compound	symmetry	theory	average volume per atom [Å³/atom]	experimental value
sphalerite-type cadmium(II) telluride	-	PET-OMat-S (machine-learned potential)	36.4	volume 34.01 Å³/atom (diffraction)
BaSr₂Sn₃O₉	P3̄m1, #164	MACE-MPA-0 (machine-learned potential)	14.1	-
LiInTa₂N₄	F222, #22	SevenNet-0 (machine-learned potential)	10.8	-
RbNaLi2O2	Pmn21	PET-MAD-S 1.6 (machine-learned potential)	15.6	-